DFT results

Calculations on trigonal sodium hexafluorohafnate (P-3m1) with HSE06 hybrid DFT yield a computed bandgap of 8.63 eV.
Calculations on CsTa(PO4)2 (R-3) with GW (G₀W₀@r²SCAN) yield a computed bandgap of 6.80 eV.
Calculations on Pb4MnSe5 (R-3m) with HSE06 hybrid DFT yield a computed bandgap of 0.59 eV.
As measured, LaNbO4 (C2/c) has an optical gap of 4.35 eV (from a fit that allows for excitons, at an unstated temperature, by diffuse reflectance, on a powder). Calculations on monoclinic lanthanum niobate with r²SCAN+rVV10 yield a computed bandgap of 4.21 eV.